Simulation summary

## CaNiSi in Pnma
r2SCAN meta-GGA results
volume: 16.9 Å³ per atom

## NbO2Cl in P4/nmm
r2SCAN+D4 results
volume: 19.6 Å³ per atom

## BaSrSnO4 in I4mm
r2SCAN+rVV10 results
volume: 15.5 Å³ per atom

## CaAg2 in Imma
r2SCAN meta-GGA results
volume: 23.0 Å³ per atom
experimental value: volume 23.05 Å³/atom (diffraction)

## Li4O(OH)2 in C2/m
r2SCAN meta-GGA results
volume: 8.1 Å³ per atom

## TaS3 in P21/m
rev-vdW-DF2 results
volume: 18.1 Å³ per atom
experimental value: TaS3 (C2/m): volume 19.46 Å³/atom (293 K, diffraction)

## RaPd2P2 in I4/mmm
r2SCAN meta-GGA results
volume: 22.0 Å³ per atom

## KTl3UO5 in P21/m
r2SCAN meta-GGA results
volume: 19.6 Å³ per atom

## Zr2PbC in P63/mmc
r2SCAN+rVV10 results
volume: 18.5 Å³ per atom

## KBa2Br5 in P21/c
r2SCAN meta-GGA results
volume: 36.2 Å³ per atom

## K7CuSc8Cl16F16 in Fmm2
r2SCAN meta-GGA results
volume: 22.0 Å³ per atom

## half-Heusler LiInGe
r2SCAN+rVV10 results
volume: 20.8 Å³ per atom